DFT results

When KRbSn2O3 (space group R-3m, No. 166) ((0001)-plane biaxial strain: +0.8%) is calculated with HSE06@PBE, the calculated lowest direct bandgap is 1.593 eV.
In the lab, BP (F-43m) shows a smallest direct gap of 4.25 eV (film, photo- and electroreflectance). We ran rev-vdW-DF2 on BP (space group P-6m2) and found that its calculated lowest direct bandgap is 0.802 eV.